Computed values

r²SCAN run on V6CoGa (space group P-4m2) finished: compression modulus = 184 GPa
PBEsol run on zirconium nitride (space group P63/mmc) finished: intrinsic (phonon-limited) resistivity along the easy transport direction at 300 K = 7.12 uOhm cm, ρ_max/ρ_min over crystal directions = 3.69, phonon contribution to the electrical resistivity at 77 K (Ziman formula) = 0.94 uOhm cm, phonon-limited TCR at 300 K = 0.455 % per K, Drude relaxation time at 300 K = 13.0 fs, ħω_p (PBEsol) = 5.20 eV; vs measured: ZrN (Fm-3m): plasma energy 7.35 eV (film, 295 K, Drude-Lorentz fit to published optical spectra)
PBEsol run on InMoN2 (space group P3m1) finished: density = 7.75 g/cm³, energy relative to the most stable decomposition products = 38 meV per atom, electronic DOS g(E_F) = 0.33 per eV per atom
r²SCAN run on Be5Al6O14 (space group P21) finished: volume = 8.2 Å³ per atom
time-dependent r2SCAN run on MoRe3B4 (space group P-6m2) finished: energy loss at the strongest EEL peak by time-dependent density functional theory = 27.0 eV
r²SCAN run on (112) Ta2Os4ZnSn surface (space group P4/mmm) finished: work function φ = 4.63 eV
r²SCAN run on La2Rh5PdB4 (space group Pmmm) finished: volume = 13.8 Å³ per atom
HSE06 run on Cd2SnSiAs4 (space group I-4) finished: E_form = -0.18 eV/atom
r2SCAN+rVV10 run on In6Ga2SeS7 (space group P1) finished: E_form = -0.69 eV/atom
r2SCAN, at 300 K with vibrations run on Y2HfO5 (space group Cmcm) finished: vibrationally corrected r²SCAN volume at 300 K = 15.61 Å³ per atom
r²SCAN run on Mg3Al4C4S (space group P63/mmc) finished: E_form = -0.38 eV/atom
HSE06 run on SrMnO3 (space group Pm-3m) finished: volume = 10.8 Å³ per atom; vs measured: SrMnO3 (P63/mmc): volume 11.64 Å³/atom (diffraction)
r²SCAN run on Tb4MgGa6Al6 (space group Im-3m) finished: E_form = -0.52 eV/atom
r²SCAN run on Rh4Be3Al (space group Im-3m), (211) surface finished: surface energy per unit area = 2.60 J m⁻²
r²SCAN run on Zr2RhIrGeTe (space group Pmm2) finished: E_form = -0.98 eV/atom
r2SCAN+rVV10 run on alpha-mercury sulfide finished: energy relative to the most stable decomposition products = -158 meV per atom